DFT results

We ran DFT (PBEsol) on a neutral cobalt-on-gallium antisite defect (9-fold site) in Ga4Co2Zr3 [#174] (27-site supercell, all Δμ = 0 relative to the elemental phases) and found that its defect formation energy is 0.8 eV. We ran DFT (r2SCAN) on Mo4V (0001) [#166] (4.5 Å thick layer) and found that its surface energy is 3.2 J/m². When a neutral interstitial oxygen atom in VInCaF6 [#149] (27-atom supercell) is calculated with hybrid DFT (HSE06) (remark: doubtful: the run may have ended in a false, metastable or unconverged electronic or spin state), the calculated widest gap near the Fermi level is 1.868 eV, the calculated gap between filled and empty levels is 0.000 eV and the largest spin moment on one atom is 1.292 μB. We ran DFT (PBEsol) on GaGeO3 [P-31m] and found that its mean electronic relative permittivity is 4.044 and its long-wavelength refractive index (mean over directions) is 2.011. When a neutral As vacancy (site 4 of 4) in Ga2AlBAs4 [Cm] (48-atom cell, from the pure elements) is calculated with DFT (PBEsol), the defect formation energy is 3.3 eV. We ran DFT (PBEsol) on a neutral Ge vacancy (next to 5 Ge, 4 Hf and 1 Ta) in Hf2TaGe6 [C222] (36-atom cell, from the pure elements) and found that its defect formation energy is 2.5 eV. When molybdenum substituting for antimony in famatinite-type Cu3SbSe4 (site fraction 1/4) is calculated with DFT (PBEsol) (remark: doubtful: the average over energy may be far from the value at the Fermi level itself, and can even change the other way), the density of states within about 0.4 eV of the Fermi level is 0.373 states/eV per atom. We ran DFT (r2SCAN) on VO (001) [#129] (4.5 Å thick layer) and found that its net moment is 1.4 μB per atom. We ran DFT (r2SCAN) on GaInSSe [#31] (remark: doubtful: it relaxed to a cell whose proportions differ from the given one's by over 8%) and found that its lowest optical phonon at the zone centre (negative if imaginary) is 45.56 cm⁻¹. When CdPb5Se6 (010) [#12] (19.1 Å thick layer) is calculated with optPBE-vdW (remark: doubtful: it includes the strain energy of another functional's geometry), the surface energy is 0.5 J/m². We ran HSE03 on the (100) surface of TiAl3N4 [I4/mmm] (6.2 Å film) and found that its work function is 1.9 eV. We ran mBEEF on nickel substituting for aluminum in B2 AlCo (site fraction 1/16) and found that its density of states within about 0.4 eV of the Fermi level is 0.401 states/eV per atom. When Li2O (001) [#136] (13.8 Å thick layer) is calculated with optB88-vdW, the ionization potential is 5.3 eV. When Mg5CaSe6 [#157] is calculated with hybrid DFT (HSE06), the density is 3.187 g/cm³, the mean distance to the nearest neighbour is 2.584 Å, the lattice constant a is 7.484 Å, the lattice constant c is 6.826 Å, the mean distance from Mg to its 4 nearest neighbours is 2.580 Å and the mean distance from Ca to its 4 nearest neighbours is 2.836 Å. In experiments on Zr2Si (I4/mcm), the volume is 19.39 Å³/atom (diffraction). When Zr2Si [#140] is calculated with DFT (PBEsol), the volume is 19 Å³ per atom. When a (100) film of Pt4La4Sr (thickness ≈ 10 Å, indices referred to the ordered cell, Sc substituted for the outermost La) is calculated with HISS, the calculated band gap is 0.0 eV. We ran DFT (PBEsol) on VZr4N4 [#87] and found that its density of states within about 0.2 eV of the Fermi level is 0.396 states/eV per atom. We ran PET-OMAD-S+D3(BJ) (machine-learned potential) on Bi5Sb3S12 [#6] and found that its volume is 23 Å³ per atom. We ran DFT (PBEsol) on the neutral silver vacancy (site 1 of 2) in Ag3Pd12Rh [#123] (32-atom supercell) and found that its density of states within about 0.4 eV of the Fermi level is 1.297 states/eV per atom, its spin polarisation near the Fermi level is -4.04 %, its net spin moment of the cell is 3.158 μB and its largest spin moment on one atom is 0.604 μB. When Ca4K2RbCsSb4 [#107] is calculated with HSEsol, the mean electron mass is 0.23 electron masses. When the (110) surface of AuAsTe [P21/c] (8.4 Å film) is calculated with hybrid DFT (HSE06) (remark: doubtful: it includes the strain energy of another functional's geometry), the surface energy is 0.4 J/m². When the neutral phosphorus vacancy (site 3 of 4) in Ga5In2P4As3 [#8] (28-atom supercell) is calculated with DFT (PBEsol), the calculated gap between filled and empty levels is 0.000 eV. When a neutral strontium-on-calcium antisite defect in ordered Sr0.5Ca0.5Ga2 [#216] (48-atom supercell) is calculated with optB88-vdW (remark: doubtful), the density of states within about 0.4 eV of the Fermi level is 0.546 states/eV per atom. When the (10-10) surface of ZrCoZn [P-62m] (17.6 Å film) is calculated with hybrid DFT (HSE06), the calculated band gap is 0.0 eV. When In4HgP4S [#160] is calculated with hybrid DFT (HSE06), the lattice constant a is 4.174 Å, the lattice constant c is 51.21 Å, the density is 5.261 g/cm³, the mean distance to the nearest neighbour is 2.522 Å and the shortest distance between two atoms is 2.471 Å. When Sn3Co2 (0001) [#194] (12.6 Å thick layer) is calculated with hybrid DFT (HSE06) (remark: doubtful: it includes the strain energy of another functional's geometry), the surface energy is 0.9 J/m². When Cd8S6TeSe [#6] is calculated with SCAN, the onset of strong absorption (10 per μm) is 2.838 eV, the reflectance at 589 nm is 20.81 %, the refractive index at 589 nm is 2.652, the extinction coefficient at 589 nm is 0.243, the refractive index at 193 nm is 1.869 and the extinction coefficient at 193 nm is 1.778. We ran hybrid DFT (HSE06) on V2Sc2O7 (010) [#12] (13.3 Å thick layer) and found that its surface energy is 1.1 J/m². When Zr3S2Se3Te [Cm] is calculated with mBEEF, the calculated band gap is 0.2 eV. We ran DFT (r2SCAN) on CoRh (110) [#141] (6.4 Å thick layer) and found that its work function is 4.6 eV. We ran hybrid DFT (HSE06) on the (11-20) surface of MoNiCu [P-6m2] (6.1 Å film) and found that its calculated band gap is 0.0 eV. When SnAg3 [#139] is calculated with DFT (r2SCAN), the lattice constant a is 4.270 Å and the lattice constant c is 8.284 Å.